Calculated properties

When orthorhombic strontium thorium hydride (Sr2Th4H13) (Pmm2) is calculated with the RPA on the volume (on r2SCAN's orbitals), the RPA atomic volume is 13.09 A^3/atom.
When rhombohedral TlRb2CsAt4 (R-3m) is calculated with the RPA on the volume (on r2SCAN's orbitals), the RPA atomic volume is 51.19 A^3/atom.
When orthorhombic NaZnSiO4H (P2_12_12_1) is calculated with the RPA on the volume (on PBEsol's orbitals), the RPA atomic volume is 11.67 A^3/atom.
We ran the RPA on the volume (on r2SCAN's orbitals) on URuIr2 (P4/mmm) and found that its RPA atomic volume is 16.17 A^3/atom.
We ran the RPA on the volume (on r2SCAN's orbitals) on tetragonal Ir2Th6O8H9 (P4/m) and found that its RPA atomic volume is 11.62 A^3/atom.
We ran the RPA on the volume (on r2SCAN's orbitals) on monoclinic LiSbBr4 (P2/m) and found that its RPA atomic volume is 28.38 A^3/atom.
When Cs4AgAu3 (Im-3m) is calculated with the RPA on the volume (on r2SCAN's orbitals), the RPA atomic volume is 39.04 A^3/atom.
When CaSnCl6 (R-3) is calculated with the RPA on the volume (on r2SCAN's orbitals), the RPA atomic volume is 25.64 A^3/atom.
When SiO2 (P3221) is measured, the volume is 12.57 Å³/atom (diffraction). We ran the RPA on the volume (on r2SCAN's orbitals) on cubic SiO2 (I-43m) and found that its RPA atomic volume is 19.10 A^3/atom.
We ran the RPA on the volume (on r2SCAN's orbitals) on B14Se5 (P21/m) and found that its RPA atomic volume is 12.90 A^3/atom.
When triclinic ZnCO3·5H2O (P-1) is calculated with the RPA on the volume (on r2SCAN's orbitals), the RPA atomic volume is 7.92 A^3/atom.
We ran the RPA on the volume (on r2SCAN's orbitals) on orthorhombic TcZrBN (Cmcm) and found that its RPA atomic volume is 10.89 A^3/atom.